Calculated properties

| Formula | Space group | System | Theory | Remark | Result | observed |
|---|---|---|---|---|---|---|
| ZnTe | R-3m | - | HSE06+D3 | - | hole effective mass mh* harmonically averaged over directions 0.338 m₀ | ZnTe (F-43m): hole mass = 0.6 m_e (300 K) |
| BaSrZr2O6 | I-42m, No. 121 | - | DFT (PBEsol) | doubtful | hole effective mass mh* harmonically averaged over directions 2.833 m₀ | - |
| In2SnBr2I2 | C2/m, No. 12 | - | r2SCAN+rVV10+SOC | - | hole effective mass mh* harmonically averaged over directions 0.676 m₀ | - |
| Ag6AsPO8 | R3 | - | HLE16 | - | hole effective mass mh* harmonically averaged over directions 2.042 m₀; median optical transition energy 9.759 eV | - |
| Cd4Mg3ZnO8 | P1, No. 1 | - | mBJ | doubtful | hole effective mass mh* harmonically averaged over directions 1.366 m₀ | - |
| Ca3PClIBr | Pmmm | - | r2SCAN-L | - | hole effective mass mh* harmonically averaged over directions 0.437 m₀ | - |
| Pb5S2SeTe2 | C2/m, No. 12 | - | DFT (PBEsol) | doubtful | hole effective mass mh* harmonically averaged over directions 0.118 m₀ | - |
| SrSc2S4 | Cmcm | - | DFT (PBEsol) | - | hole effective mass mh* harmonically averaged over directions 0.572 m₀ | - |
| CsCdAs | P4/nmm, No. 129 | - | MS1 | - | hole effective mass mh* harmonically averaged over directions 0.436 m₀ | - |
| Fe3Al2Si3 | P-1, No. 2 | - | DFT (PBEsol) | doubtful: the gap is so narrow that the bands may be inverted | hole effective mass mh* harmonically averaged over directions 0.358 m₀ | hole mass = 0.7 m_e (polycrystal, 300 K, density-of-states mass from Seebeck coefficient and Hall density) |
| CaSn2Se3 | C2/m, No. 12 | - | PBEsol+SOC | - | hole effective mass mh* harmonically averaged over directions 0.129 m₀ | - |
| Hf2ZrS3Se3 | P31m, No. 157 | free-standing 2D crystal, 2 layers thick | mTASK | - | hole effective mass mh* harmonically averaged over directions 0.258 m₀ | - |
| RbLiTe | P4/nmm, No. 129 | - | AK13 | doubtful | hole effective mass mh* harmonically averaged over directions 1.244 m₀ | - |
| HfTiSnS6 | Cm, No. 8 | free-standing 2D crystal, 1-layer | rVV10 | - | hole effective mass mh* harmonically averaged over directions 0.401 m₀ | - |
| K2AgAuSeS | Cm, No. 8 | - | r2SCAN meta-GGA | - | hole effective mass mh* harmonically averaged over directions 0.370 m₀; polycrystalline shear modulus in the Voigt-Reuss-Hill approximation 17.95 GPa; VRH Young's modulus 44.02 GPa; formation energy referenced to the P-6m2 phases of K2AgAuS2 and K2AgAuSe2 3.806 meV/atom; Poisson's ratio (Voigt–Reuss–Hill average) 0.226; aggregate compressional wave velocity VP 3.123 km s⁻¹ | - |
| Na2AlScTe4 | P2/m, No. 10 | - | HSE06 hybrid DFT | - | hole effective mass mh* harmonically averaged over directions 0.307 m₀ | - |
| La2Si2O7 (lanthanum disilicate) | P4_32_12, No. 96 | - | AM05 | doubtful | hole effective mass mh* harmonically averaged over directions 2.299 m₀ | - |
| ZnPSeS2 | C2/m | - | GLLB-SC | - | hole effective mass mh* harmonically averaged over directions 0.708 m₀ | - |
| MgAl2GeN4 | I-42m, No. 121 | - | r2SCAN+SOC | doubtful | hole effective mass mh* harmonically averaged over directions 0.743 m₀ | - |
| SnPt2O6 | C2/m | - | mTASK | doubtful | hole effective mass mh* harmonically averaged over directions 2.257 m₀ | - |
| CdBiAsO5 | P-1 | - | r2SCAN meta-GGA | doubtful | hole effective mass mh* harmonically averaged over directions 2.580 m₀ | - |
| HfSSe | C2/m | sheet, 1 layer | mTASK | - | hole effective mass mh* harmonically averaged over directions 0.239 m₀ | - |
| CsICl6 | R-3m, No. 166 | - | r2SCAN meta-GGA | - | hole effective mass mh* harmonically averaged over directions 1.030 m₀; median optical transition energy 4.667 eV | - |
| Zr2TiS6 | C2/m, No. 12 | - | rVV10 | - | hole effective mass mh* harmonically averaged over directions 0.647 m₀; polycrystalline shear modulus in the Voigt-Reuss-Hill approximation 24.81 GPa; VRH Young's modulus 61.69 GPa; Poisson's ratio (Voigt–Reuss–Hill average) 0.243 | - |
| InGaAlAs3 | P3m1, No. 156 | - | SCAN | - | hole effective mass mh* harmonically averaged over directions 0.104 m₀ | - |
| CuSbSe | Pnma, No. 62 | - | TASK | doubtful: the gap is so narrow that the bands may be inverted | hole effective mass mh* harmonically averaged over directions 0.218 m₀ | - |
| Sr4CaO5 | I4/m, No. 87 | - | r2SCAN meta-GGA | - | hole effective mass mh* harmonically averaged over directions 0.906 m₀ | - |
| Ag2Ga2SeTe3 | C2, No. 5 | - | AM05 | - | hole effective mass mh* harmonically averaged over directions 0.096 m₀ | - |
| BeCdHg2Te4 | I-4, No. 82 | - | r2SCAN meta-GGA | - | hole effective mass mh* harmonically averaged over directions 0.159 m₀; polycrystalline shear modulus in the Voigt-Reuss-Hill approximation 18.36 GPa; VRH Young's modulus 48.41 GPa; formation energy referenced to the I-42m phases of BeCd3Te4 and BeHg3Te4 1.125 meV/atom; Poisson's ratio (Voigt–Reuss–Hill average) 0.318; aggregate compressional wave velocity VP 3.190 km s⁻¹ | - |
| LaYSbO4I | I4/mmm, No. 139 | - | r2SCAN meta-GGA | - | hole effective mass mh* harmonically averaged over directions 3.490 m₀; formation energy referenced to the P4/mmm phases of LaY2O4I and LaSb2O4I -53.18 meV/atom | - |
| Cs3K2AgSb2 | R-3m, No. 166 | - | optPBE-vdW | doubtful | hole effective mass mh* harmonically averaged over directions 1.227 m₀ | - |
| Bi2STeI2 | Pm | sheet, 1 layer | rVV10 | - | hole effective mass mh* harmonically averaged over directions 0.732 m₀ | - |